Compound	Space group	Case	Theory	Calculated band-gap energy [eV]	experiment
GaAl3O6	R3	-	HSE06@PBE	6.62	GaAl3O6 (alloy, R-3c): band gap = 7.88 eV (film, XPS energy-loss onset)
HfZrO4	P21	-3.6% biaxial strain in the (001) plane	RPBE	4.04	-
hexagonal TiSiC2	P63mc	-	WC	0.99	-
cubic SiC7	P-43m	+2% biaxial strain in the (001) plane	GW (G₀W₀@PBE)	3.27	-